compound, space group, case, experiment, theory, theoretical band gap [eV]
tetragonal NbTaN, "P4/nmm, No. 129", -1.6% [110] uniaxial strain, -, PBEsol, 0.00
ordered W0.5Mo0.5Se2, -, "two-dimensional structure, uniaxially strained by +2.25% along a shortest lattice vector, transverse dimensions unchanged", -, GLLB-SC, 2.01
tetragonal ordered BaZr0.5Ti0.5O3, "P4/mmm, No. 123", "+3% (110) biaxial strain, out-of-plane dimension fixed", "unstrained BaZr0.5Ti0.5O3 (alloy, Pm-3m): band gap 3.3 eV (diffuse reflectance)", PBE0, 4.09
pyrite FeS2, "Pa-3, No. 205", -, -, HSE06, 1.85
tetragonal Al2YScN4, "P4/mmm, No. 123", -, -, r²SCAN, 0.84
Co2NiGe, Fm-3m, -, -, PBE, 0.00
tetragonal YB4, "P4/mbm, No. 127", -, "band gap 0 eV (tetragonal, a metal, no gap)", PBEsol, 0.00
trigonal ZnSiN2, "P3m1, No. 156", pressure: 4.5 GPa, -, GLLB-SC, 1.87